{"compound": "Se3 Ta1 Tl1", "space_group": "Pnma, orthorhombic", "system": "temperature: 300", "method": "Boltzmann equation in PET-MAD, on a structure that the potential relaxed and DFT didn't", "relative coherence contribution to the lattice thermal conductivity at 300 K (BTE, machine-learned potential) [%]": 22.92, "proportion of heat-carrying phonon scattering due to 4-phonon interactions at 300 K (Peierls-Boltzmann equation, machine-learning force field) [%]": 16.5, "phonon mean-free-path at a normalised accumulated thermal conductivity of 0.5 at 300 K (Peierls–Boltzmann equation, ML interatomic potential) [nm]": 2.6, "lattice thermal conductivity along the a axis at 300 K from the Boltzmann transport equation with a machine learning interatomic potential [W/m-K]": 0.24, "bb component of the lattice thermal conductivity tensor at 300 K (BTE with MLIP force constants) [W/m-K]": 1.28, "lattice thermal conductivity along the c axis at 300 K (BTE, MLIP) [W/m-K]": 0.25}
{"compound": "Mn3Al5", "space_group": "I4/mmm", "method": "r2SCAN meta-GGA", "density [g/cc]": 4.42, "signed distance to the hull of all other phases (positive above) [meV atom⁻¹]": -10, "cohesive energy [eV/atom]": 3.74, "N(EF) [per eV per atom]": 0.29}
{"compound": "Ir2GaGe", "space_group": "Pmn21", "method": "DFT (PBEsol)", "density [g/cc]": 14.20, "signed distance to the hull of all other phases (positive above) [meV atom⁻¹]": 91, "N(EF) [per eV per atom]": 0.58}
{"compound": "Sr2Pb", "space_group": "C2/m", "method": "r2SCAN meta-GGA", "atomic volume [Å³/atom]": 38.1, "experiment": "Sr2Pb (Pnma): volume 38.47 Å³/atom (diffraction)"}
{"compound": "Ag3 Au3 Ge4 P12 Si6", "space_group": "R3m, rhombohedral", "system": "temperature: 900, bands: hse06, carriers: holes, doping: 19", "method": "AMSET without the carriers' screening of phonons (r²SCAN's bands fitted to HSE06's, with spin-orbit coupling)", "fraction of hole scattering due to polar phonons in the pure crystal at 900 K [%]": 76, "Fröhlich scattering rate for holes in the pristine material at 900 K [per ps]": 45.7, "σ (p = 10¹⁹ cm⁻³, 900 K, AMSET) [S/cm]": 67, "Seebeck coefficient calculated with AMSET at 900 K and a hole concentration of 10¹⁹ cm⁻³ [μV/K]": 453}
{"compound": "Ca2NiPdO6", "space_group": "C2/m", "method": "DD-RSH-CAM with spin-orbit coupling", "computed bandgap difference (lowest direct − fundamental, DD-RSH-CAM) [eV]": 0.28}
{"compound": "Mg5 Sb4 Zn1", "space_group": "I2₁2₁2₁, orthorhombic", "method": "r2SCAN meta-GGA", "formation energy per atom [eV/atom]": -0.42}
{"compound": "C1 N2 Rb2", "space_group": "Immm, orthorhombic", "method": "r²SCAN+rVV10", "elastic shear modulus [GPa]": 5, "elastic modulus [GPa]": 14}
{"compound": "RhVO4", "space_group": "C2/m", "method": "r²SCAN+U", "computed band gap [eV]": 1.33}
{"compound": "TcGa2Sn", "space_group": "P-421m", "method": "r²SCAN+rVV10", "hardening of the highest Raman-active phonon for 1% linear compression [cm-1]": 17.7}
{"compound": "Pb1 Po3 Sn2(310) slab", "space_group": "I4/mmm, tetragonal", "method": "r²SCAN+rVV10", "surface energy [J m-2]": 0.39}
{"compound": "As3 Ge2 Sb1", "space_group": "Pbam, orthorhombic", "system": "gap: G0W0, wavelength: 365, period: 100, width: 30, height: 150", "method": "r²SCAN+rVV10 with the gap of G₀W₀@r²SCAN, with independent particles", "thin-film refractive index (n) at λ = 365 nm": 4.11, "365 nm k value of the film": 2.48}
{"compound": "Hf1 S2 Sn1", "space_group": "P6₃/mmc, hexagonal", "method": "r²SCAN+rVV10, with independent particles", "193 nm k value of the film": 1.86, "thin-film refractive index (n) at λ = 193 nm": 2.04, "absorber thickness for OD = 3 at λ = 193 nm [nm]": 57}
{"compound": "Ge1 I2", "space_group": "P6₃/mmc, hexagonal", "method": "r²SCAN+D4", "bulk modulus [GPa]": 16}
{"compound": "Bi4 Ga1 In3", "space_group": "P4̄3m, cubic", "method": "r²SCAN+rVV10", "net magnetization [Bohr magnetons per atom]": 0.00}
{"compound": "Li2TaNbO6", "space_group": "R3", "method": "r²SCAN with independent particles and HSE06's gap, at long wavelengths", "Δn(ω→0) in the IPA": 0.055, "zero-frequency IPA refractive index n(0)": 2.12}